Fe7Pt8Ni (Cmmm), -2% biaxial strain in the (001) plane; EAM (force field); V/N: 12.6 Å³/atom
SrTiO3 (R3m), on the lattice of BaTiO3; DFT-PBEsol; ε(0): 74.7 [experiment: unstrained SrTiO3 (cubic, Pm-3m): static permittivity 310]
VGeSi (F222), +2.4% biaxial strain in the (010) plane; DFT-PBE; electronic DOS in a window of about ±0.2 eV centered on the Fermi energy: 0.717 states/eV per atom; E(ε) − E(0): 17.68 meV atom⁻¹; average of the two in-plane principal stresses (tension taken as positive): 8.021 GPa
GaS, freestanding sheet; DFT-HSE06; electron affinity (EA): 3.54 eV
PbTeO3 (P21/m, No. 11), +1% uniaxial strain along [010]; r2SCAN+rVV10; directional harmonic mean hole mass ⟨1/m_h*⟩⁻¹: 2.917 m0; E(ε) − E(0): 0.314 meV atom⁻¹; axial stress under uniaxial loading (tensile positive): 0.643 GPa
AlBN2 (P-6m2), at 1.5 GPa; DFT-HSE06; calculated lowest direct band-gap energy E_dir: 3.495 eV
LiYZn6P5 (I4mm, No. 107); PBE+D3(BJ); lattice parameter a: 3.806 angstrom; unit-cell parameter c: 31.02 angstrom; density: 4.753 g/cm³; nearest-neighbor distance averaged over all atoms: 2.515 angstrom; shortest P nearest-neighbour distance: 2.353 angstrom; longest P–X distance (X = first-shell neighbor): 2.580 angstrom
ZnGeN2 (R-3m, No. 166), +1% biaxial strain in the (10-10) plane; HSE06@PBE; calculated E_g: 1.67 eV [experiment: unstrained ZnGeN2 (orthorhombic, Pna21): band gap 3.3 eV (direct)]
W2RhCo5 (Amm2, No. 38), +2% biaxial strain in the (100) plane; PET-OMat-S (machine-learned potential); average of the two in-plane principal stresses (tension taken as positive): 9.515 GPa
TiTaNbN3 (C2/m, No. 12); SCAN (remark: doubtful: it includes the strain energy of another functional's geometry); relative energy E_rel (reference: Imm2 ordering): 4.052 meV atom⁻¹
InAuAlAs3 (Cm, No. 8); DFT-PBEsol; electronic DOS in a window of about ±0.2 eV centered on the Fermi energy: 0.454 states/eV per atom
wurtzite InN (P63mc, No. 186), +0.5% biaxial strain in the (11-20) plane; PW91; softest optical mode frequency at q = 0 (negative if unstable): 79.19 cm-1
Li2MnO2F (Cc); DFT-PBEsol (remark: doubtful: the gap is so narrow that the bands may be inverted); CBM effective mass: 0.59 m0
SbSe3 (P4/mmm); DFT-PBEsol; lattice parameter a: 2.888 angstrom; unit-cell parameter c: 11.31 angstrom; density: 6.316 g/cm³; nearest-neighbor distance averaged over all atoms: 2.811 angstrom; shortest Se nearest-neighbour distance: 2.794 angstrom; longest Se–X distance (X = first-shell neighbor): 2.888 angstrom
L12 FePt3; DFT (LDA) (remark: not the ground state); electronic DOS in a window of about ±0.2 eV centered on the Fermi energy: 1.213 states/eV per atom; mean magnitude of the group velocity on the Fermi surface: 3.084 10⁵ m/s; spin polarization around the Fermi energy: -38.81 %; largest local magnetic moment (spin contribution): 3.102 Bohr magnetons [experiment: ordered moment 3.3 μB (for Fe)]
MgZnO2 (Pmn21, No. 31), -2.4% uniaxial strain along [001]; DFT-PBE; longest O–X distance (X = first-shell neighbor): 2.006 angstrom; average Poisson strain: 0.759 %
VSiC2 (P63mc, No. 186), -2.25% uniaxial strain along [1-100], other dimensions held; DFT-r2SCAN; electronic DOS in a window of about ±0.2 eV centered on the Fermi energy: 0.460 states/eV per atom; E(ε) − E(0): 7.400 meV atom⁻¹; axial stress under uniaxial loading (tensile positive): -9.679 GPa
ScGaN2 (R-3m, No. 166); DFT-PBE; relative energy E_rel (reference: C2 ordering): -15.57 meV atom⁻¹
fluorite-type CoSi2, at 4 GPa; DFT-PBEsol; V/N: 12.4 Å³/atom [experiment: CoSi2 (Fm-3m) at ambient pressure: volume 12.87 Å³/atom (diffraction)]
InNbC2 (P63mc, No. 186); DFT-r2SCAN; calculated E_g: 0.61 eV
RuPbGeTaO6 (F-43m, No. 216); WC; electronic DOS in a window of about ±0.2 eV centered on the Fermi energy: 0.363 states/eV per atom; spin polarization around the Fermi energy: -39.07 %; largest local magnetic moment (spin contribution): 0.615 Bohr magnetons
α-V2O5 (Pmmn, No. 59), -3.6% biaxial strain in the (001) plane, other dimensions held; LDA+U; calculated lowest direct band-gap energy E_dir: 2.224 eV [experiment: unstrained V2O5 (Pmmn): smallest direct gap 2.3 eV (powder, diffuse reflectance)]
RuCo2Si6 (P-3m1), at 20 GPa; DFT-PBE; volume strain ε_V: -8.802 %
WTaCAl (R3m, No. 160); optB86b-vdW; electronic DOS in a window of about ±0.2 eV centered on the Fermi energy: 0.750 states/eV per atom; mean magnitude of the group velocity on the Fermi surface: 3.765 10⁵ m/s